Calculated properties

ordered Hg₀.₅Zn₀.₅Se₀.₅Te₀.₅ (space group R3m), phosphorus on the tellurium site (P_Te), 1 in 7; GGA-PBEsol; energy of substitution: 0.50 eV
ordered GeSe₀.₅Te₀.₅ (space group P2₁/m), 2D slab, 1 layer; r2SCAN+rVV10; ionisation energy: 4.53 eV
Ca₂PtZn(010) (space group Amm2), 6.3 Å film; GGA-PBE; surface energy σ: 0.73 J/m²
Zr₃Ru₃VSi₂ (space group P6̄2m); GGA-PBE; atomic volume: 16.3 Å^3/atom
B₆P₄SbAs (space group C222); MACE-MPA-0 (machine-learned potential); longitudinal wave velocity of the polycrystalline aggregate: 7.884 km/s; transverse sound velocity vt of the polycrystalline aggregate: 4.194 km/s; θD from the mean sound velocity: 592.2 K
ordered Sr₀.₅Ca₀.₅TiO₃ (space group I4̄2m), lanthanum on the calcium site (La_Ca), 1 in 4; GGA-PBE; theoretical width of the largest electronic gap close to EF: 2.295 eV; theoretical occupied-unoccupied gap: 0.000 eV
GeSb₂S₂Te₂ (space group R3m), 2D slab, 1 layer; rev-vdW-DF2 (remark: doubtful); EA: 4.40 eV
zinc blende FeN; SevenNet-0 (machine-learned potential); atomic volume: 9.5 Å^3/atom [observed: volume 9.99 Å³/atom (diffraction)]
Ac (space group Fm3̄m); SCAN; density of states within about 0.4 eV of the Fermi energy: 1.586 states/eV per atom
NbSnS2Se2 (space group P3m1), Sb substituting for Nb, 1 in 4; rev-vdW-DF2; energy of substitution: 1.95 eV
Al2TaNbO8 (space group Cmmm); GGA-PBE; hole eff. mass (directional harmonic avg.): 1.654 m₀
Al3NP2 (space group P3m1); PBE+D3(BJ) (remark: doubtful: it includes the strain energy of another functional's geometry); ΔEf: -0.61 eV per atom
C49 HfSi2 (space group Cmcm), (001) surface, 5.5 Å film; GGA-PBEsol; average nearest-neighbor distance: 2.529 Å; slab thickness between the outermost nuclei: 3.837 Å; shortest interatomic contact: 2.376 Å
Ga₂AlBP₄ (space group Cm); GFN1-xTB (tight binding); atomic volume: 19.5 Å^3/atom
ScGaF₆ (space group R3̄); PET-MAD-S 1.6 (machine-learned potential); transverse sound velocity vt of the polycrystalline aggregate: 2.907 km/s; θD from the mean sound velocity: 396.6 K
HfZr₂CN₂ (space group Fmm2); GGA-PBE; atomic volume: 12.3 Å^3/atom
AlAs, (110) film, about 8 Å thick, with P for the outermost As; BLYP; ionisation energy: 5.31 eV
ReFe₃, (0001) slab, about 10 Å thick ({0001} on the underlying hexagonal axes), with Ir for the outermost Fe; r²SCAN (remark: doubtful); vacuum work function: 5.37 eV
diamond cubic Si, substitutional aluminum (Al_Si), 1 in 32; DFT-LDA (remark: doubtful: it includes the strain energy of another functional's geometry); energy of substitution: 0.85 eV
matlockite-type SrFBr(100), 10.5 Å film; revPBE; theoretical band-gap energy: 4.28 eV
ScB12 (space group Fm-3m); optB88-vdW (remark: doubtful); density of states within about 0.4 eV of the Fermi energy: 0.081 states/eV per atom
6R-PbI2 (space group R-3m), sheet, 1 layer; DFT-LDA; theoretical lowest direct band-gap energy E_dir: 2.767 eV [observed: PbI2 (P63mc): optical gap 2.58 eV (nanostructure, 3 layers, 3 nm, 4 K, exciton photoluminescence peak wavelength)]
Ga2AlAs3, (11-20) film, about 8 Å thick ({110} on the underlying cubic axes); GGA-PBEsol; unit cell dimension a: 6.968 Å; lattice parameter b: 9.849 Å; average nearest-neighbor distance: 2.438 Å; separation of the outermost nuclei along the surface normal: 6.529 Å
Hf3ZrS8 (space group P-3m1), neutral S vacancy (site 1 of 4), 36-atom cell, from the pure elements; r²SCAN (remark: doubtful: it includes the strain energy of another functional's geometry); defect formation energy: 4.32 eV